Simulation summary

[MACE-MPA-0 (machine-learned potential)] BaCa2P2 (No. 164): average volume per atom = 31 Å^3/atom
[optB88-vdW] FeB2 (No. 191): electronic density of states near the Fermi level (within about 0.2 eV) = 0.959 states/eV per atom, mean Fermi speed = 2.353 10⁵ m/s, DOS spin polarization near E_F = -61.70 %, highest spin magnetic moment among all atomic sites = 0.779 μB
[DFT (r2SCAN)] LuIr (No. 194), under uniaxial strain of +1.2% in the [0001] direction: avg. transverse strain ε_T = -0.644 %
[hybrid DFT (HSE06)] Mg2PtPd (No. 123): E_form = -0.9 eV atom⁻¹
[DFT (PBEsol)] In3GaSbPAs2 (No. 8): average volume per atom = 28 Å^3/atom
[DFT (r2SCAN)] ordered Si0.5Ge0.5O2 (No. 9), biaxially strained by +0.8% in the (001) plane: ε(0) = 4
[optB88-vdW] Na2CuAg3Cl6 (No. 5): theoretical min. direct gap = 0.936 eV
[DFT (PBEsol)] HfZrTi2N4 (No. 47): Debye temperature Θ_D from the average sound velocity = 698.4 K
[DFT (r2SCAN)] Sn2Nb2O7 (No. 12): E_form = -2.3 eV atom⁻¹
[r²SCAN+D3(BJ)-ATM] perovskite LaScO3, under uniaxial strain of -1.2% in the [010] direction: wavenumber of the lowest-lying optical phonon at the Brillouin zone centre (negative if imaginary) = 92.52 cm-1, direction-averaged optical dielectric constant = 4.638, static refractive index n(0) averaged over directions = 2.154; vs experiment: LaScO3 (Pnma): refractive index = 2.11 (film, ellipsometry at 400 nm)
[rVV10] SrTe2O6 (No. 146): bulk modulus K = 41 GPa
[DFT (PBEsol)] half-Heusler HfPtPb (No. 216): electron effective mass m* = 0.71 m_0
[PET-OMAD-S+D3(BJ) (machine-learned potential)] half-Heusler HfRhAs: bulk modulus K = 176 GPa
[PET-OMAD-S (machine-learned potential)] Li3YSc2S3Te3 (No. 157), biaxially strained by +0.8% in the (10-10) plane: wavenumber of the lowest-lying optical phonon at the Brillouin zone centre (negative if imaginary) = 61.65 cm-1
[DFT (PBEsol)] Ba2ZrTaO6 (No. 225): bulk modulus K = 178 GPa
[hybrid DFT (HSE06)] cubic CaSiO3 perovskite (Pm-3m): E_form = -2.9 eV atom⁻¹; vs experiment: CaSiO3 (phase not stated): formation enthalpy = -1634 kJ/mol, or -3.387 eV/atom
[DFT (r2SCAN)] MgAgSe2O6 (No. 12), under uniaxial strain of +2.4% in the [100] direction: wavenumber of the lowest-lying optical phonon at the Brillouin zone centre (negative if imaginary) = 100.1 cm-1
[DFT (r2SCAN)] HfZr4 (Immm), +1% biaxial strain in the (010) plane: d_max from Zr to its first coordination shell = 3.352 Å, lattice strain Δd/d_0 of the (010) planes = -0.628 %
[DFT (PBEsol)] Ti2Se (No. 194): electronic density of states near the Fermi level (within about 0.2 eV) = 0.599 states/eV per atom, direction-averaged ω_p = 1.670 eV, in-plane Drude plasma frequency = 1.917 eV, ħω_p,c = 1.007 eV, (ρλ)_avg over directions = 32.35 10⁻¹⁶ Ω m², product of resistivity and electron mean free path in the ab plane = 25.33 10⁻¹⁶ Ω m²
[r²SCAN+rVV10] YCuAg (C2/m): average volume per atom = 19 Å^3/atom
[GFN1-xTB (tight binding)] 2H-SiC (No. 186), under uniaxial strain of -0.5% in the [11-20] direction: average volume per atom = 11 Å^3/atom; vs experiment: unstrained SiC (P63mc): volume = 10.34 Å³/atom (diffraction)
[rVV10] AuS2I (C2221) (remark: doubtful: two programs disagree under rVV10): electron effective mass m* = 0.66 m_0
[DFT (r2SCAN)] Cu4SiGeSe6 (No. 8): length of lattice vector a = 6.791 Å, cell length b = 11.63 Å, c lattice constant = 6.791 Å, density = 5.418 g/cm3, mean nearest-neighbor separation = 2.347 Å, cell angle beta (conventional cell) = 108.8 deg
[AK13] K2Cs2SSe (P4mm): median of the optical transition energies = 7.808 eV
[TM] MgZn2O3 (No. 119), external pressure of 8 GPa: average volume per atom = 11 Å^3/atom
[SevenNet-0 (machine-learned potential)] KGeO3 (No. 99): E_form = -1.4 eV atom⁻¹
[DFT (LDA)] Nb4AuC2S (No. 187): average volume per atom = 14 Å^3/atom
[DFT (PBEsol)] ScSbO4 (Cmmm): E_form = -2.4 eV atom⁻¹
[DFT (r2SCAN)] TiAgGa (Amm2): electronic density of states near the Fermi level (within about 0.4 eV) = 0.690 states/eV per atom, direction-averaged ω_p = 3.676 eV, (ρλ)_avg over directions = 13.99 10⁻¹⁶ Ω m²
[PET-OMAD-S (machine-learned potential)] ordered Hg0.5Cd0.5Se (No. 156): E_form = -0.4 eV atom⁻¹
[DFT (PBEsol)] pyrite-type PtN2, under uniaxial strain of +0.75% in the [001] direction: wavenumber of the lowest-lying optical phonon at the Brillouin zone centre (negative if imaginary) = 177.9 cm-1, direction-averaged optical dielectric constant = 18.65, static refractive index n(0) averaged over directions = 4.318
[DFT (r2SCAN)] Cd2Zn4TeSSe4 (No. 1): electron effective mass m* = 0.12 m_0